{"formula": "rhombohedral Y2CdP2Br2", "sg": "R3m, #160", "case": "(0001) biaxial strain, ε = +0.75%", "xc": "PBE", "theoretical bandgap [eV]": 0.45}
{"formula": "trigonal Tl2CO", "sg": "P3m1, #156", "case": "lattice fixed to that of In2CO", "xc": "PBEsol", "avg. NN distance r_NN [Å]": 2.186, "⟨d⟩ from the Tl site to its 4 NNs [Å]": 2.204}
{"formula": "rhombohedral lanthanum oxyfluoride", "sg": "R-3m, #166", "case": "lattice fixed to that of YOF", "xc": "PBEsol", "lowest q = 0 optical phonon frequency ν_opt (minus sign if imaginary) [cm^-1]": 108.3, "one-third of the trace of the high-frequency dielectric tensor": 3.928, "n_∞ (orientational average)": 1.982, "birefringence (n_e − n_o)": -0.077}
{"formula": "antifluorite sodium sulfide", "sg": "Fm-3m, #225", "xc": "PBEsol+D3(BJ)", "E_form [eV atom⁻¹]": -1.18, "measured": "formation enthalpy -365 kJ/mol (298 K, thermochemical tables)"}